Computed values

beta-lithium aluminide, +2% uniaxial strain along [110], other dimensions held | r2SCAN (remark: doubtful: the k-mesh, or the interpolation on it, may be too coarse) | bulk resistivity at room temperature: 35.8 uOhm cm; vs experimental value: unstrained LiAl (Fd-3m): resistivity 21 μΩ cm (295 K)
cubic PtCu3 in Pm-3m, cubic | PBEsol (remark: doubtful) | bulk resistivity at room temperature: 3.4 uOhm cm; vs experimental value: resistivity 2.7 μΩ cm (ordered L1_2, 298 K, phonon part only, residual resistivity subtracted)
rock salt lanthanum monoantimonide in Fm-3m, cubic, -3% biaxial strain in the (001) plane, other dimensions held | PBEsol (remark: doubtful) | bulk resistivity at room temperature: 31.7 uOhm cm
L10 TiGa | PBEsol | bulk resistivity at room temperature: 15.7 uOhm cm
tetragonal TaRu2Al in P4/mmm, tetragonal | PBEsol | bulk resistivity at room temperature: 10.5 uOhm cm
rock salt titanium(III) nitride in Fm-3m, cubic, +2.4% uniaxial strain along [111] | r2SCAN | bulk resistivity at room temperature: 18.2 uOhm cm; vs experimental value: unstrained TiN (rock-salt, Fm-3m): resistivity 25 μΩ cm
cubic TiLi2Al in Fm-3m, cubic | r2SCAN | bulk resistivity at room temperature: 54.1 uOhm cm
HfB2 in P6/mmm, on the lattice of AlB2 | r2SCAN | bulk resistivity at room temperature: 2.9 uOhm cm; vs experimental value: unstrained HfB2 (P6/mmm): resistivity 11 μΩ cm
CrB-type calcium monosilicide in Cmcm, orthorhombic | PBEsol | bulk resistivity at room temperature: 32.4 uOhm cm; vs experimental value: resistivity 282 μΩ cm (polycrystal, 273 K)
hexagonal titanium diboride, -1% biaxial strain in the (0001) plane | PBEsol | bulk resistivity at room temperature: 5.8 uOhm cm; vs experimental value: unstrained TiB2 (P6/mmm): resistivity 7 μΩ cm
hexagonal Zr2TaHfN4 in P-6m2, hexagonal, on the lattice of Zr2TaNbN4 | PBEsol | bulk resistivity at room temperature: 27.6 uOhm cm
L10 titanium monoaluminide | r2SCAN | bulk resistivity at room temperature: 17.1 uOhm cm; vs experimental value: TiAl (phase not stated): resistivity 48.5 μΩ cm (fused sample)
D022 TaGa3 | PBEsol | bulk resistivity at room temperature: 27.6 uOhm cm
B2 AuLu in Pm-3m, cubic | PBEsol | bulk resistivity at room temperature: 18.6 uOhm cm
L12 ScPt3 in Pm-3m | r2SCAN | bulk resistivity at room temperature: 16.6 uOhm cm
cubic lanthanum hexaboride in Pm-3m, cubic, +3% uniaxial strain along [001] | PBEsol | bulk resistivity at room temperature: 8.3 uOhm cm; vs experimental value: unstrained LaB6 (CaB6 type, Pm-3m): resistivity 15 μΩ cm
cubic copper in Fm-3m, cubic, +3% uniaxial strain along [111], other dimensions held | PBEsol | bulk resistivity at room temperature: 1.8 uOhm cm; vs experimental value: unstrained Cu (fcc, Fm-3m): resistivity 1.72 μΩ cm (293 K)
cubic LiIn in Pm-3m, cubic, on the lattice of LiAg | r2SCAN | bulk resistivity at room temperature: 5.1 uOhm cm
tetragonal NaZnGe in P4/nmm, tetragonal, on the lattice of NaAlGe | PBEsol | bulk resistivity at room temperature: 33.9 uOhm cm
cubic elemental lithium in Fm-3m, cubic | PBEsol | bulk resistivity at room temperature: 9.8 uOhm cm; vs experimental value: Li (Im-3m): resistivity 9.3 μΩ cm (293 K)
cubic HfRh3 in Pm-3m, cubic | r2SCAN | bulk resistivity at room temperature: 11.4 uOhm cm
B2 ZrRu in Pm-3m, +3% biaxial strain in the (001) plane, other dimensions held | PBEsol | bulk resistivity at room temperature: 8.3 uOhm cm
hexagonal zirconium boride in P6/mmm, hexagonal, on the lattice of TiB2 | PBEsol | bulk resistivity at room temperature: 2.6 uOhm cm; vs experimental value: unstrained ZrB2 (AlB2 type, P6/mmm): resistivity 9.2 μΩ cm (293 K)
NaCl-type lanthanum monosulphide, -2.4% biaxial strain in the (001) plane, other dimensions held | r2SCAN | bulk resistivity at room temperature: 15.2 uOhm cm; vs experimental value: unstrained LaS (Fm-3m): resistivity 25 μΩ cm (295 K)